formula; space group; system; method; remark; result; experiment
NbW₂Si₆; Fmmm, no. 69; [001] axis strained uniaxially by +1%; GGA-PBE; -; density of states N(E) averaged over approximately EF ± 0.2 eV 0.268 states/eV per atom; -
MoZrSe4; -; sheet, on the lattice of MoReSe4; PW91; -; density of states N(E) averaged over approximately EF ± 0.2 eV 0.636 states/eV per atom; -
HfTa₂NbSi₄; Pmm2, no. 25; -; LDA; -; density of states N(E) averaged over approximately EF ± 0.2 eV 0.441 states/eV per atom; -
SnMoO4F2; Pmmm; at 2 GPa; TPSS; -; density of states N(E) averaged over approximately EF ± 0.2 eV 0.235 states/eV per atom; -
L12 PdAu3; Pm-3m; -; GGA-PBEsol; -; "density of states N(E) averaged over approximately EF ± 0.2 eV 0.362 states/eV per atom; average vF 8.821 10⁵ m/s; Hill shear modulus 31.57 GPa; Hill-averaged Young's modulus 89.49 GPa; single-crystal elastic constant C11 204.4 GPa; single-crystal elastic constant C12 168.5 GPa"; -
CdSiAs2; P3m1; -; PBE+D3(BJ); -; "density of states N(E) averaged over approximately EF ± 0.2 eV 0.377 states/eV per atom; average vF 3.833 10⁵ m/s"; -
AlW₇; P2/m, no. 10; -; GGA-PBEsol; -; density of states N(E) averaged over approximately EF ± 0.2 eV 0.493 states/eV per atom; -
Sr₂Mn₂O₅; P4/mmm, no. 123; in the ferromagnetic phase; GGA-PBEsol; -; "density of states N(E) averaged over approximately EF ± 0.2 eV 0.120 states/eV per atom; spin polarisation near the Fermi level 42.21 %; highest spin magnetic moment among all atomic sites 2.760 μB"; Sr2Mn2O5 (Pbam): ordered moment = 3.44 μB (for Mn, at 20 K, by neutron diffraction, on a powder)
Pt₃SSe₅; P3m1, no. 156; (0001) biaxial strain, ε = -2%; rVV10; -; density of states N(E) averaged over approximately EF ± 0.2 eV 0.209 states/eV per atom; -
Ta₂TiC₃; Immm, no. 71; (010) biaxial strain, ε = -1%; GGA-PBE; -; "density of states N(E) averaged over approximately EF ± 0.2 eV 0.304 states/eV per atom; E(ε) − E(0) 5.233 meV per atom; mean in-plane stress (negative in compression) -7.890 GPa"; -
Ni2InAl3; Fmm2; -; LDA; -; density of states N(E) averaged over approximately EF ± 0.2 eV 0.436 states/eV per atom; -
WGa₂B₂; Imm2, no. 44; -; r²SCAN; doubtful; density of states N(E) averaged over approximately EF ± 0.2 eV 0.060 states/eV per atom; -
VNbC₂; P-6m2, no. 187; -; GGA-PBEsol; -; "density of states N(E) averaged over approximately EF ± 0.2 eV 0.488 states/eV per atom; average vF 4.354 10⁵ m/s"; -
TaWCrC; P-3m1, no. 164; [0001] axis strained uniaxially by +1.2%; GGA-PBEsol; -; density of states N(E) averaged over approximately EF ± 0.2 eV 0.830 states/eV per atom; -
ScNbH2; Pmmm; +2.4% biaxial strain in the (100) plane; GGA-PBEsol; -; density of states N(E) averaged over approximately EF ± 0.2 eV 0.465 states/eV per atom; -
GeSiCSn; Pmm2, no. 25; -; WC; -; "density of states N(E) averaged over approximately EF ± 0.2 eV 0.271 states/eV per atom; average vF 8.281 10⁵ m/s"; -
PtNi₂Cu; P-6m2, no. 187; -; LDA; -; "density of states N(E) averaged over approximately EF ± 0.2 eV 1.511 states/eV per atom; average vF 2.373 10⁵ m/s; spin polarisation near the Fermi level -68.92 %; highest spin magnetic moment among all atomic sites 0.601 μB"; -
Nb₃Mo₃Al₂; R32, no. 155; (0001) biaxial strain, ε = -2%; revPBE; -; "density of states N(E) averaged over approximately EF ± 0.2 eV 1.013 states/eV per atom; E(ε) − E(0) 12.72 meV per atom; mean in-plane stress (negative in compression) -6.205 GPa"; -
Nb2SSe2Te; P3m1; +1% biaxial strain in the (0001) plane, other dimensions held; optB88-vdW; -; "density of states N(E) averaged over approximately EF ± 0.2 eV 1.039 states/eV per atom; E(ε) − E(0) 2.635 meV per atom; mean in-plane stress (negative in compression) 1.687 GPa"; -
GeSi₃C₃Sn; R3m, no. 160; -; optB88-vdW; -; density of states N(E) averaged over approximately EF ± 0.2 eV 0.130 states/eV per atom; -
PtNi₃SiGe₃; Pm, no. 6; under biaxial strain of +1.6% in the (001) plane, other dimensions fixed; MS2; -; density of states N(E) averaged over approximately EF ± 0.2 eV 0.300 states/eV per atom; -
FeCoPdMn; Pmmm; -; vdW-DF-cx; -; "density of states N(E) averaged over approximately EF ± 0.2 eV 0.874 states/eV per atom; average vF 3.099 10⁵ m/s; spin polarisation near the Fermi level -55.59 %; highest spin magnetic moment among all atomic sites 3.421 μB"; -
Mo₂CoNiSi₂; R-3m, no. 166; -; LDA; -; density of states N(E) averaged over approximately EF ± 0.2 eV 0.650 states/eV per atom; -
C15b Laves phase MgCu₄Sn; -; pressurized to 4 GPa; GGA-PBE; doubtful; density of states N(E) averaged over approximately EF ± 0.2 eV 0.146 states/eV per atom; -